SnTiBr6 in C2/m was studied in PET-OMat-S+D3(BJ) (machine-learned potential), where its volume per atom equals 30.7 Å³ per atom.
MnZn2 in Pmn21 was studied in SevenNet-l3i5 (machine-learned potential), where its volume per atom equals 14.1 Å³ per atom.
Within SevenNet-0 (machine-learned potential), Ag2AlGaO4 in P2/m is found to have a volume per atom of 12.0 Å³ per atom.
CuScSeTe in R3m was studied in PET-OMat-S+D3(BJ) (machine-learned potential), where its volume per atom equals 26.2 Å³ per atom.
Within MACE-MPA-0 (machine-learned potential), HgCd3S3Te in P3m1 is found to have a volume per atom of 29.0 Å³ per atom.
Within rVV10, NbSn2TiSe8 in P3m1 ((0001)-plane biaxial strain: -1%) is found to have a volume per atom of 24.7 Å³ per atom.
Within PBEsol, palladium(II) hexafluoropalladate(IV) in R-3c is found to have a volume per atom of 13.1 Å³ per atom. As measured, it has a volume of 12.78 Å³/atom (diffraction).
Within r2SCAN+D3(BJ), ZnAs2Te in R3m is found to have a volume per atom of 24.8 Å³ per atom.
Within PET-OMat-S (machine-learned potential), BAlPSb in I2_12_12_1 is found to have a volume per atom of 19.5 Å³ per atom.
Sc4RhCu2In in R-3m was studied in r2SCAN, where its volume per atom equals 18.3 Å³ per atom.
Within PBEsol, La2Pt3Ag3 in Amm2 is found to have a volume per atom of 20.5 Å³ per atom.
SnPbSeTe in Pmm2 ((001)-plane biaxial strain: +1.2%) was studied in r2SCAN, where its volume per atom equals 31.9 Å³ per atom.
Within r2SCAN, AuGaO2 in P63/mmc is found to have a volume per atom of 12.1 Å³ per atom.
Cu2Sb-type manganese aluminum germanide was studied in LDA, where its volume per atom equals 14.0 Å³ per atom. When it is measured, the volume is 15.15 Å³/atom (diffraction).
Within LDA, C29H23OP in Cc (under 0.5 GPa) is found to have a volume per atom of 9.1 Å³ per atom. Measurements on C29H23OP (Cc) at ambient pressure find a volume of 10.57 Å³/atom (273 K, diffraction).
GaIn3N3Sb in Amm2 was studied in PBEsol, where its volume per atom equals 18.4 Å³ per atom.